{"compound": "ordered Sc0.75Ga0.25N", "space_group": "Pmn21", "method": "r2SCAN", "density [g/cm³]": 4.73, "energy above competing phases [meV/atom]": 30, "cohesive energy [eV/atom]": 6.03}
{"compound": "CoTh2C2", "space_group": "I4/mmm", "method": "r2SCAN+rVV10", "energy of formation [eV/atom]": -0.4}
{"compound": "CsGeI3", "space_group": "R3m", "system": "(21-31) face", "method": "r2SCAN", "surface energy [J/m2]": 0.1}
{"compound": "Cr6C", "space_group": "P4/mmm", "method": "r2SCAN", "density [g/cm³]": 6.51, "energy above competing phases [meV/atom]": 33, "cohesive energy [eV/atom]": 4.05, "states at Fermi level [per eV per atom]": 0.19}
{"compound": "Ir5Fe3B2", "space_group": "P4/mbm", "method": "r2SCAN", "shear modulus [GPa]": 121, "Young's modulus [GPa]": 317}
{"compound": "Al3MnCa2", "space_group": "P63/mmc", "system": "(10-11) face", "method": "r2SCAN", "surface energy [J/m2]": 1.1}
{"compound": "ZrPdCa2O6", "space_group": "P4/mmm", "method": "r2SCAN", "net moment [μB/atom]": 0.1}
{"compound": "MnMo3", "space_group": "Fm-3m", "method": "r2SCAN", "density [g/cm³]": 9.47, "energy above competing phases [meV/atom]": 127, "cohesive energy [eV/atom]": 4.90, "states at Fermi level [per eV per atom]": 0.89}
{"compound": "Zn4Co5", "space_group": "I4/mmm", "method": "r2SCAN", "density [g/cm³]": 8.67, "cohesive energy [eV/atom]": 3.25, "states at Fermi level [per eV per atom]": 0.441}
{"compound": "wurtzite-derived ZnSiN2", "system": "(010) face", "method": "r2SCAN", "surface energy [J/m2]": 2.2}
{"compound": "NiN2O2F4", "space_group": "P-1", "method": "PBEsol with ACBN0's U's", "mean U of the most electronegative anion's p shell by ACBN0 [eV]": 7.1}
{"compound": "BeB2C2", "space_group": "Pmmn", "method": "HSE06", "calculated band gap [eV]": 1.1}
{"compound": "In2MoO6", "space_group": "P41", "method": "r2SCAN", "volume [Å³/atom]": 12}
{"compound": "thiospinel Cr2ZnS4", "method": "r2SCAN", "largest atomic moment [μB]": 2.77, "magnetisation [T]": 0.56, "lead of parallel spins over the best other order [meV per magnetic atom]": 1, "observed": "saturation moment per atom 0.8571 μB (single crystal, in a saturating field, 1.5 K, pulsed-field magnetisation)"}
{"compound": "cubic CoGe", "method": "r2SCAN", "remark": "the magnetic order is undecided", "largest atomic moment [μB]": 0.50, "magnetisation [T]": 0.00, "size of the spin polarisation at Fermi level [%]": 0.00, "lead of parallel spins over the best other order [meV per magnetic atom]": -3}
{"compound": "AsTeO4Br", "space_group": "Pnma", "method": "r2SCAN+rVV10", "density [g/cm³]": 4.75, "energy above competing phases [meV/atom]": 27, "cohesive energy [eV/atom]": 3.68}
{"compound": "Mn2Re4O16(O2)·12H2O", "space_group": "P-1", "method": "r2SCAN+rVV10", "volume [Å³/atom]": 11}
{"compound": "AlCoB", "space_group": "C2/m", "method": "r2SCAN", "volume [Å³/atom]": 10}
{"compound": "CoC4", "space_group": "P-3m1", "method": "r2SCAN+rVV10", "density [g/cm³]": 4.53, "energy above competing phases [meV/atom]": 296, "cohesive energy [eV/atom]": 6.87, "states at Fermi level [per eV per atom]": 0.10}
{"compound": "Al2Ni2O5", "space_group": "P-1", "method": "r2SCAN+U", "net moment [μB/atom]": 0.0}
{"compound": "Heusler SnZrCo2", "system": "double counting: fixed, bands: r2scan, kelvin: 600", "method": "r2SCAN+DMFT at 600 K with a fixed double counting, paramagnetic", "paramagnet's gap by DMFT [eV]": 0.0, "paramagnet's largest lasting local moment along one axis by DMFT [μB]": 0.53, "largest instantaneous local moment along one axis by DMFT [μB]": 1.42}
{"compound": "MoFe2O6", "space_group": "R3m", "method": "r2SCAN", "energy of formation [eV/atom]": -1.8}
{"compound": "Ti3MgO6", "space_group": "R3", "method": "r2SCAN", "calculated band gap [eV]": 0.0}
{"compound": "Mn2V2C3", "space_group": "R-3m", "method": "r2SCAN", "volume [Å³/atom]": 10}
{"compound": "NiCo3", "space_group": "Pm-3m", "system": "double counting: fixed, bands: r2scan, kelvin: 600", "method": "r2SCAN+DMFT at 600 K with a fixed double counting", "magnetic ions' share of the states at the poorer edge of the gap by DMFT, taken as 0 if there is no gap or a wide band sets it [%]": 0.00}
{"compound": "GaPdCo", "space_group": "Pnma", "method": "r2SCAN", "bulk modulus [GPa]": 153}
{"compound": "In5Si2", "space_group": "P-3m1", "method": "r2SCAN", "energy of formation [eV/atom]": 0.0}
{"compound": "ordered K0.5Li1.5S", "space_group": "P-3m1", "method": "r2SCAN", "calculated least direct gap [eV]": 4.18}
{"compound": "Pd3Ni2", "space_group": "I4/mmm", "system": "(510) face", "method": "r2SCAN", "work function [eV]": 4.8}
{"compound": "Ga2V4S7", "space_group": "C2/m", "method": "r2SCAN", "calculated band gap [eV]": 0.6}
{"compound": "CaCl2F8", "space_group": "P4/mcc", "method": "HSE06", "calculated least direct gap [eV]": 5.43}
{"compound": "In7MgNa2", "space_group": "P-4m2", "system": "(001) face", "method": "r2SCAN", "work function [eV]": 4.1}